Computed values

According to HSE, a zirconium dopant on a niobium site (4-fold site) in KNb3O8 (potassium triniobate) (P2_1/m, monoclinic) (1/12 substitution) has a calculated largest spacing between adjacent energy levels near the Fermi level of 3.270 eV, a calculated highest occupied to lowest unoccupied eigenvalue gap of 0.458 eV, a total magnetic moment per cell of 1 μ_B and a largest single-site spin moment (m_max) of 0.361 μ_B. Experimentally, undoped KNb3O8 (Cmcm) has an optical gap of 3.06 eV (solid-state synthesis, photocatalyst powder). At the HSE level, a neutral vanadium vacancy defect in VAl4O7 (Cmcm, orthorhombic) (48-atom supercell) (remark: doubtful) shows a calculated largest spacing between adjacent energy levels near the Fermi level of 1.592 eV. At the TASK level, cristobalite-like germanium(IV) selenide (I-42d, tetragonal) shows a calculated largest spacing between adjacent energy levels near the Fermi level of 2.264 eV and a calculated highest occupied to lowest unoccupied eigenvalue gap of 2.264 eV. When GeSe2 (amorphous, glass) is measured, the optical gap is 2.24 eV (approximate). At the M06-SX level, a neutral oxygen vacancy defect (next to 1 Ge and 2 Hf) in Hf2TiGeO8 (P2/m, monoclinic) (24-atom supercell) shows a calculated largest spacing between adjacent energy levels near the Fermi level of 2.647 eV and a calculated highest occupied to lowest unoccupied eigenvalue gap of 2.647 eV. At the DD-RSH-CAM level, Ag substituting for Ca in Ca2Ta2O7 (Fd-3m) (1 in 8) (remark: doubtful) shows a calculated largest spacing between adjacent energy levels near the Fermi level of 3.031 eV. At the B1WC level, a selenium dopant on an iodine site in CaI2 (calcium diiodide) (R-3m, rhombohedral) (1/24 substitution) shows a calculated largest spacing between adjacent energy levels near the Fermi level of 3.028 eV, a calculated highest occupied to lowest unoccupied eigenvalue gap of 1.512 eV and a total magnetic moment per cell of 1 μ_B. Experiment gives undoped CaI2 (P-3m1) a band gap of 6.0 eV. At the GGA-PBEsol level, a sulfur dopant on an oxygen site (site 1 of 3) in double perovskite Sr2CaWO6 (P2_1/c, monoclinic) (1/24 substitution) (remark: doubtful: the cell isn't fully relaxed) shows a calculated largest spacing between adjacent energy levels near the Fermi level of 2.510 eV and a calculated highest occupied to lowest unoccupied eigenvalue gap of 2.510 eV. Experimentally, undoped Sr2CaWO6 (double perovskite, P21/c) has a band gap of 3.51 eV (powder, optical gap quoted from earlier work). At the PBEsol+D3(BJ) level, a bismuth dopant on an aluminum site in B3 aluminium antimonide (1/27 substitution) shows a calculated largest spacing between adjacent energy levels near the Fermi level of 0.408 eV and a calculated highest occupied to lowest unoccupied eigenvalue gap of 0.408 eV. Experiment gives undoped AlSb (F-43m) a band gap of 1.6 eV (300 K). According to DFT-LDA, a neutral indium vacancy defect (site 4 of 8) in ordered InTe0.25Se0.375S0.375 (Pm, monoclinic) (32-atom supercell) has a calculated largest spacing between adjacent energy levels near the Fermi level of 0.434 eV and a calculated highest occupied to lowest unoccupied eigenvalue gap of 0.000 eV. At the HISS level, a vanadium dopant on a titanium site in BaTiN2 (P4/nmm, tetragonal) (1/8 substitution) (remark: doubtful) shows a calculated largest spacing between adjacent energy levels near the Fermi level of 2.389 eV. According to HSE, Mg2Ni3O8 (C2/m, monoclinic) has a calculated largest spacing between adjacent energy levels near the Fermi level of 2.708 eV and a calculated highest occupied to lowest unoccupied eigenvalue gap of 2.708 eV. At the DFT-LDA level, an arsenic dopant on an antimony site (5-fold site) in a sheet of InSb2S4F (1/8 substitution) shows a calculated largest spacing between adjacent energy levels near the Fermi level of 1.686 eV and a calculated highest occupied to lowest unoccupied eigenvalue gap of 1.686 eV.